Calculated properties

When Ta4AgAu (P1) is calculated with PBEsol (remark: doubtful: it relaxed to a cell whose proportions differ from the given one's by over 8%), the mean atomic volume is 17.4 Å^3/atom.

We ran optB88-vdW on scheelite LaNbO4 and found that its mean atomic volume is 14.3 Å^3/atom. When LaNbO4 (C2/c) is measured, the volume is 13.95 Å³/atom (diffraction).

When BiSb3S6 (P21/m) is calculated with PBEsol, the mean atomic volume is 24.3 Å^3/atom.

When YZr5In6 (Immm) is calculated with r2SCAN, the mean atomic volume is 22.6 Å^3/atom.